Computed values

compound & space group & method & remark & volume [Å³ per atom] & experiment \\
\hline
SnNiCu$_2$ & Ama2 & MACE-MPA-0 (machine-learned potential) & - & 13.9 & SnNiCu2 (Fm-3m): volume 13.26 Å³/atom (diffraction) \\
Sn$_8$AuPt & C222 & SevenNet-0 (machine-learned potential) & - & 25.6 & - \\
HfZr & R-3m & PBE & - & 22.9 & - \\
TiSrO$_3$ & R3m & rigid-ion Morse (force field) & doubtful & 12.1 & TiSrO3 (Pm-3m): volume 11.91 Å³/atom (diffraction) \\
SnSiGe$_2$ & P$\bar{4}$m2 & PBEsol & - & 25.2 & - \\
Mg2ZnSi3N6 & Cm & PBE & - & 10.9 & - \\
In$_3$Cd$_3$ZnMg & P1 & PBEsol & - & 21.6 & - \\
Zn$_3$Mg$_5$Se$_6$Te$_2$ & P1 & LDA & - & 25.5 & - \\
Al$_2$Li$_3$ & R$\bar{3}$m & PBE & - & 16.2 & - \\
Co$_5$FeMn$_2$ & C2/m & PET-OMat-S (machine-learned potential) & - & 11.5 & - \\
YOBr & P4/nmm & PBE & - & 22.9 & - \\
CaI2 & P-3m1 & PBE+D3(BJ) & - & 39.3 & - \\
PdAu & P4/nmm & PET-OMAD-S (machine-learned potential) & - & 15.7 & - \\
In$_3$TlS$_4$ & I$\bar{4}$2m & r2SCAN & - & 25.9 & - \\
defect chalcopyrite In$_2$CdTe$_4$ & - & PET-OMat-S+D3(BJ) (machine-learned potential) & - & 34.8 & volume 34.10 Å³/atom (diffraction) \\
Zr$_4$C$_3$N & Pm$\bar{3}$m & MACE-MPA-0 (machine-learned potential) & - & 12.9 & - \\
MoTaN$_2$ & P$\bar{3}$m1 & PBE & - & 10.5 & - \\
CdSb & Pbca & LDA & - & 27.6 & volume 28.46 Å³/atom (diffraction) \\
ZnMgSiO$_4$ & Imma & MACE-MPA-0 (machine-learned potential) & - & 9.9 & - \\
L12 PdFe$_3$ & Pm$\bar{3}$m & PBE & - & 13.0 & volume 13.91 Å³/atom (diffraction) \\
Pb4Zr2HfSnO12 & I4mm & PBE & - & 14.7 & - \\
GaAl$_5$P$_6$ & P31m & PBE & - & 20.9 & - \\
W$_4$Nb$_4$Zr$_2$TaHf & Pmm2 & MACE-MPA-0 (machine-learned potential) & - & 19.0 & - \\
wurtzite CdS & P63mc & PBE & - & 26.0 & volume 25.12 Å³/atom (diffraction) \\
Cd$_2$Zn$_3$S$_4$Se & Cm & PET-MAD-S 1.6 (machine-learned potential) & - & 22.3 & - \\
PdAuSn8 & C222 & PBEsol & - & 24.2 & - \\
GeSi$_3$ & R3m & PET-OMAD-S (machine-learned potential) & - & 20.6 & - \\
PtSb$_2$ & P$\bar{3}$m1 & PBEsol & - & 23.3 & PtSb2 (Pa-3): volume 22.28 Å³/atom (diffraction) \\
Zn$_3$MgO$_4$ & Amm2 & rigid-ion Morse (force field) & - & 12.3 & - \\
SnZrPb$_2$O$_6$ & Pmm2 & MACE-MPA-0+D3(BJ) (machine-learned potential) & - & 14.4 & - \\
Fe$_3$Si & Fm$\bar{3}$m & PBEsol & - & 10.7 & volume 11.24 Å³/atom (diffraction) \\
BaSr2CdGe4Si & Cm & PBEsol & - & 25.3 & - \\